First-principles data

When In$_{3}$Al$_{3}$Sb$_{2}$As$_{4}$ (space group P3m1) is calculated with r2SCANh, the calculated band gap is 0.98 eV. When Ta$_{2}$NbMo$_{3}$ (space group I4/mmm) (I4/mmm order with 67% unlike pairs) is calculated with DFT-r2SCAN, the energy of formation is -0.18 eV per atom. When ordered HgS$_{0.2}$Se$_{0.2}$Te$_{0.6}$ (space group R3m) is calculated with PET-OMAD-S (machine-learned potential), the elastic constant C44 is 10.09 GPa, the Poisson's ratio (Hill average) is 0.373, the longitudinal speed of sound in a polycrystal is 2.770 km/s, the transverse speed of sound in a polycrystal is 1.244 km/s and the elastic Debye temperature is 132.2 K. We ran EV93 on BaSiS$_{3}$ (space group C2/m) (on the lattice of BaSiSe3) and found that its calculated smallest direct gap is 3.510 eV. We ran DFT-PBEsol on LaYCu$_{4}$Si$_{4}$ (space group Cmmm) and found that its energy of formation is -0.64 eV per atom. We ran DFT-r2SCAN on W$_{5}$MoN$_{6}$ (space group P3m1) (+2% biaxial strain in the (0001) plane, other dimensions held) and found that its mean distance to the nearest neighbour is 2.003 Å, its shortest distance from N to its first shell of neighbours is 1.982 Å and its longest distance from N to its first shell of neighbours is 2.094 Å. We ran r2SCAN+rVV10 on VW$_{4}$S$_{6}$Se$_{4}$ (space group P3m1) and found that its density of states within about 0.4 eV of the Fermi level is 0.477 states/eV per atom, its spin polarisation near the Fermi level is 19.37 % and its largest spin moment on one atom is 1.303 μB. We ran DFT (LDA) on NiAl$_{2}$ (space group Fm$\bar{3}$m) and found that its density of states within about 0.2 eV of the Fermi level is 0.419 states/eV per atom, its mean Fermi velocity is 9.138 10⁵ m/s, its shear modulus (Hill average) is 58.24 GPa, its Young's modulus (Hill average) is 151.6 GPa, its elastic constant C11 is 209.9 GPa and its elastic constant C12 is 86.08 GPa. When Ir$_{3}$Ge (space group Fm$\bar{3}$m) is calculated with RPA@PBEsol (remark: doubtful: it includes the strain energy of another functional's geometry), the energy of formation is 0.38 eV per atom. When FePb (space group P6/mmm) (spins up-up-down) is calculated with DFT-r2SCAN, the density of states within about 0.2 eV of the Fermi level is 0.624 states/eV per atom, the spin polarisation near the Fermi level is 8.19 % and the largest spin moment on one atom is 2.857 μB. When Sr$_{2}$OTe (space group P4/nmm) (at 4 GPa) is calculated with DFT-HSE06, the change in volume is -7.032 %. When Pt2NiAl3 (space group P-4m2) is calculated with DFT-r2SCAN, the reflectance at 589 nm is 65.02 %, the refractive index at 589 nm is 2.496, the extinction coefficient at 589 nm is 4.039, the refractive index at 193 nm is 1.285 and the extinction coefficient at 193 nm is 2.034. We ran optB88-vdW on NaLaZr$_{2}$O$_{6}$ (space group P4/mmm) and found that its calculated band gap is 3.10 eV. We ran DFT-PBEsol on B2 UAs and found that its elastic constant C12 is 77.63 GPa, its elastic constant C44 is 23.16 GPa, its largest spin moment on one atom is 2.166 μB, its Poisson's ratio (Hill average) is 0.369, its longitudinal speed of sound in a polycrystal is 3.499 km/s and its transverse speed of sound in a polycrystal is 1.594 km/s. As measured, UAs (NaCl type, Fm-3m) has an ordered moment of 2.24 μB (for U, type IA phase, just below the 63 K moment-jump transition, neutron diffraction). When Mo$_{2}$TiSiC$_{4}$ (space group P3m1) is calculated with DFT-PBEsol, the lowest optical phonon at the zone centre (negative if imaginary) is 67.82 cm⁻¹. We ran DFT-r2SCAN on AgCuZnSnSe$_{4}$ (space group P1) and found that its calculated band gap is 0.19 eV. When AgCuZnSnSe4 (alloy, I-4) is measured, the band gap is 1.12 eV (film). When Li$_{2}$MnSiSe$_{4}$ (space group I$\bar{4}$2m) is calculated with DFT-HSE06, the net moment is 0.62 μB per atom. We ran RPA@r2SCAN on HgSe (space group P6$_{3}$/mmc) (remark: doubtful: it includes the strain energy of another functional's geometry) and found that its energy of formation is -0.09 eV per atom. Experimentally, HgSe (sphalerite, F-43m) has a formation enthalpy of -59.413 kJ/mol (298 K). When CaNb2S6 (space group C2/m) (-2% uniaxial strain along [100]) is calculated with DFT-r2SCAN, the energy relative to the unstrained cell is 1.502 meV/atom and the uniaxial stress, positive in tension is -0.899 GPa. We ran SevenNet-0 (machine-learned potential) on Pt$_{4}$CuAl$_{3}$ (space group P2/m) (on the lattice of Ag4CuAl3) and found that its shear modulus (Hill average) is 6.60 GPa, its Young's modulus (Hill average) is 19.38 GPa, its Poisson's ratio (Hill average) is 0.467, its longitudinal speed of sound in a polycrystal is 3.010 km/s, its transverse speed of sound in a polycrystal is 0.748 km/s and its elastic Debye temperature is 100.3 K. When KNbS$_{3}$ (space group Amm2) is calculated with vdW-DF3-opt1, the shear modulus (Hill average) is 19.61 GPa, the Young's modulus (Hill average) is 51.78 GPa, the Poisson's ratio (Hill average) is 0.320, the longitudinal speed of sound in a polycrystal is 4.755 km/s, the transverse speed of sound in a polycrystal is 2.446 km/s and the elastic Debye temperature is 286.3 K. When LuLa$_5$As$_6$ (space group C2/m) is calculated with SevenNet-0 (machine-learned potential), the energy of formation is -1.55 eV per atom. When C11b NbSi$_{2}$ (+2.25% shear strain between [100] and [001]) is calculated with vdW-DF-cx, the density of states within about 0.2 eV of the Fermi level is 0.319 states/eV per atom, the mean Fermi velocity is 6.716 10⁵ m/s, the energy relative to the unstrained cell is 4.188 meV/atom and the shear stress is 4.105 GPa. When ordered Li$_{3}$Ba$_{2}$Ta$_{0.5}$Nb$_{0.5}$N$_{4}$ (space group C2) is calculated with DFT-PBEsol, the volume is 15.0 Å³ per atom. When RbAg$_{3}$I$_{6}$ (space group Cmmm) is calculated with OFR2 (remark: doubtful: it includes the strain energy of another functional's geometry), the energy of formation is -0.60 eV per atom. When C4H5N3O2 (space group P1) (at 6 GPa) is calculated with r2SCAN+D3(BJ), the hole mass (harmonic mean over directions) is 1.435 m_e. When W$_{6}$Cu$_{7}$ (space group R$\bar{3}$m) is calculated with DFT-HSE06, the density of states within about 0.4 eV of the Fermi level is 0.484 states/eV per atom. When Ge$_{6}$Si$_{5}$C$_{3}$ (space group Cm) is calculated with LAK (remark: doubtful: the gap is so narrow that the bands may be crossed or inverted), the calculated smallest direct gap is 0.071 eV. When BaAl$_{2}$SnO$_{6}$ (space group R$\bar{3}$) (on the lattice of BaAl2PbO6) is calculated with DFT-r2SCAN, the calculated band gap is 3.97 eV. When Ca$_{3}$LaSe$_{4}$ (space group Cmmm) (-0.75% uniaxial strain along [010]) is calculated with DFT-PBEsol, the density of states within about 0.2 eV of the Fermi level is 0.261 states/eV per atom, the energy relative to the unstrained cell is 0.694 meV/atom and the uniaxial stress, positive in tension is -1.019 GPa. We ran DFT-HSE06 on GaAlTe2 (space group I4/mcm) and found that its calculated smallest direct gap is 0.793 eV. When C$_{26}$H$_{10}$F$_{4}$S$_{4}$ (space group P2$_{1}$/c) (at 2 GPa) is calculated with HSE06+D3(BJ) (remark: doubtful: the cell isn't fully relaxed; without LO-TO splitting), the top optical phonon is 3290 cm⁻¹.